## Nb$_3$Si (I$\bar{4}$), -2.25% isotropic strain within the (001) plane
AM05 results
density of states N(E) averaged over approximately E$_F$ ± 0.4 eV: 0.716 states/eV per atom

## CoNiSi2 (Pmc21), -0.8% biaxial strain in the (001) plane
PBEsol results
density of states N(E) averaged over approximately E$_F$ ± 0.2 eV: 0.338 states/eV per atom
E$_{strain}$: 1.395 meV per atom
mean in-plane stress σ$_∥$ (positive = tensile): -2.169 GPa

## ordered In₀.₅Ga₀.₅AlSe₃ (R3), biaxially strained by +1.2% in the (0001) plane
PBE results
lattice parameter a: 6.713 Å
unit cell dimension c: 17.73 Å
mass density: 5.127 g cm⁻³
⟨d$_{NN}$⟩: 2.600 Å
smallest first-neighbour distance of selenium: 2.570 Å
distance from selenium to the furthest atom in its first coordination sphere: 2.855 Å

## Fe$_3$CoS$_2$Se$_2$ (Pm), uniaxially strained by -2% along [100]
PBEsol results
calculated VBM–CBM gap: 0.00 eV

## anatase-type IrO$_2$
PBEsol results
cell volume per atom: 12.1 Å^3/atom
experimental value: IrO2 (P42/mnm): volume = 10.68 Å³/atom (diffraction)

## Pb$_2$ZrRuO$_6$ (R3m)
SevenNet-0 (machine-learned potential) results
remark: without LO-TO splitting
maximum zone-center phonon frequency (no LO-TO splitting): 713 cm^-1

## Ti3CrCN3 (Cm)
PBEsol results
cell volume per atom: 9.2 Å^3/atom

## WReS$_2$Te$_2$ (P$\bar{6}$m2)
TPSS results
density of states N(E) averaged over approximately E$_F$ ± 0.2 eV: 0.375 states/eV per atom